1. cubic perovskite AgMgF3 (Pm-3m): GW (G₀W₀@PBE) calculated band gap 4.98 eV
2. MnZnTe2 (Cm), +1.5% equibiaxial strain in (010): PBE unit-cell edge length a 7.634 Å, lattice constant b 4.350 Å, c 7.782 Å, ρ_calc 5.106 g/cc, mean nearest-neighbor separation 2.692 Å, shortest Zn–neighbor distance in the first coordination shell 2.686 Å
3. NbV2In (Ama2), -1.5% equibiaxial strain in (001): revTPSS electronic DOS in a window of about ±0.2 eV centered on the Fermi energy 1.150 states/eV per atom
4. Ga4Al2P3As3 (Cm), +3% uniaxial strain along [010], other dimensions held: PBEsol orientationally averaged effective hole mass (harmonic average) 0.174 m0
5. GaAl5PAs5 (P3m1), biaxially strained by -2.25% in the (0001) plane, cell otherwise fixed: SevenNet-l3i5 (machine-learned potential) E_strain 9.558 meV atom⁻¹, average in-plane stress (tensile positive) -3.979 GPa
6. AlInGa2O6 (P-3m1): PBEsol formation energy per atom -2.08 eV/atom
7. TiPtS4 (P2/m), at the lattice parameters of ZrPtS4: rev-vdW-DF2 calculated lowest direct bandgap 0.479 eV
8. BaCaRu2O6 (Imm2): MACE-MPA-0 (machine-learned potential) volume per atom 12.7 Å3/atom
9. Sc2AlIn3N6 (P1), external pressure of 5 GPa: PBE unit-cell edge length a 5.955 Å, lattice constant b 5.965 Å, c 6.443 Å, ρ_calc 5.368 g/cc, mean nearest-neighbor separation 2.015 Å, shortest In–neighbor distance in the first coordination shell 2.119 Å
10. CdHgZn2S4 (P3m1), -1.2% equibiaxial strain in (0001): SevenNet-0 (machine-learned potential) E_strain 2.081 meV atom⁻¹, average in-plane stress (tensile positive) -1.216 GPa
11. CdCl2 (R-3m): HSEsol calculated band gap 4.50 eV; vs lab value: band gap = 6.4 eV (single crystal, near-normal-incidence reflectance)
12. wurtzite GaP (P63mc), [11-20] axis strained uniaxially by +1%: PBEsol (remark: without LO-TO splitting) ω_max(Γ) 365 cm⁻¹; vs lab value: unstrained GaP (zinc blende, F-43m): highest zone-centre phonon = 367 cm⁻¹ (Raman spectroscopy)
13. simple cubic Ge: PBEsol (remark: doubtful) mean carrier speed at the Fermi energy 14.25 10⁵ m/s
14. ZrTiS4 (P-3m1): PBE+D3(BJ) (remark: without LO-TO splitting) ω_max(Γ) 368 cm⁻¹
15. WTi2ReS8 (P-6m2), +1.6% equibiaxial strain in (0001): PBE (remark: doubtful: the cells may be in different spin or electronic states, so their differences needn't come from the stated change) largest atomic spin magnetic moment 0.000 μ_B
16. CdSiN2 (R3m), on the lattice of ZnSiN2: PBE lowest ω_opt(Γ) (< 0 if imaginary) 67.13 cm⁻¹
17. ordered InP0.5As0.5 (P3m1): PBE0@PBE calculated lowest direct bandgap 1.373 eV
18. Pd2Au (Cmcm), at 8 GPa: PBEsol electronic DOS in a window of about ±0.2 eV centered on the Fermi energy 1.207 states/eV per atom
19. Li2GeWO6 (R-3), +3.6% equibiaxial strain in (10-10): PBE calculated band gap 2.30 eV
20. cubic diamond (C): HSE06@PBE calculated lowest direct bandgap 6.912 eV; vs lab value: smallest direct gap = 7.02 eV (diamond, single crystal, 295 K, type IIb, optical)
21. Hf2ZrTi2N5 (I4/mmm): PBE volume per atom 11.1 Å3/atom
22. RuSi2 (Fm-3m): SCAN volume per atom 14.8 Å3/atom
23. Ca2In2O5 (Ima2), -1% equibiaxial strain in (001): MACE-MPA-0 (machine-learned potential) volume per atom 14.5 Å3/atom
24. InGaAsP (Cm): PBE formation energy per atom -0.28 eV/atom